Computed values

* hollandite TiO₂: GGA-PBE formation energy -2.99 eV per atom [measured: TiO2 (P42/mnm): formation enthalpy -943.9 kJ/mol (298 K, CODATA review of thermochemical data)]
* BaRu₂O₇ (No. 5): r2SCAN+rVV10 density 4.86 g/cm³, energy above competing phases 187 meV/atom, cohesive energy 4.90 eV/atom
* LuCuS₂ (No. 14): r²SCAN calculated least direct gap 1.66 eV
* YAcPdSe3 (Cmcm): r²SCAN formation energy -1.90 eV per atom
* RbSiH₃ (No. 11): r²SCAN formation energy -0.19 eV per atom
* Na₂MnO₂ (No. 71): r2SCANh formation energy -1.69 eV per atom
* C14 TaCr₂: r²SCAN density 11.53 g/cm³, energy above competing phases 69 meV/atom, cohesive energy 4.91 eV/atom, states at Fermi level 0.76 per eV per atom [measured: density 11.2 g/cm³ (C14)]
* CsAuCl₃ (No. 4), ISPIN = 1: r2SCAN+rVV10 density 4.48 g/cm³, cohesive energy 2.96 eV/atom
* T′-phase Nd₂CuO₄: r²SCAN (remark: 4f moments left out) net magnetic moment 0.00 μB per atom
* ThFe₂SiC (No. 63): r²SCAN largest atomic moment 2.09 μB, magnetisation 0.00 T, size of the spin polarisation at Fermi level 0.0 %, lead of parallel spins over the best other order -104 meV per magnetic atom
* cubic Laves phase CeAl₂: r²SCAN density 5.06 g/cm³, energy above competing phases 5 meV/atom, cohesive energy 4.24 eV/atom, states at Fermi level 1.00 per eV per atom [measured: density 4.924 g/cm³ (X-ray density)]
* Na₄Cu₃MnO₁₀(O₂) (No. 1): r²SCAN net magnetic moment 0.10 μB per atom
* NaSbS2 (Pc), gap: HSE06, wavelength: 589, thickness: 500: r2SCAN with independent particles and HSE06's gap, at long wavelengths long-wave refractive index by independent particles 2.89, long-wave birefringence by independent particles 0.478
* SrO2 (I4/mmm): HSE volume 14.0 Å³ per atom [measured: volume 13.76 Å³/atom (diffraction)]
* Zn(IO₃)₂ (No. 4): HSE calculated least direct gap 4.73 eV
* eta-Mn₃N₂: r2SCAN+rVV10 density 6.13 g/cm³, energy above competing phases -68 meV/atom, cohesive energy 4.64 eV/atom, states at Fermi level 0.29 per eV per atom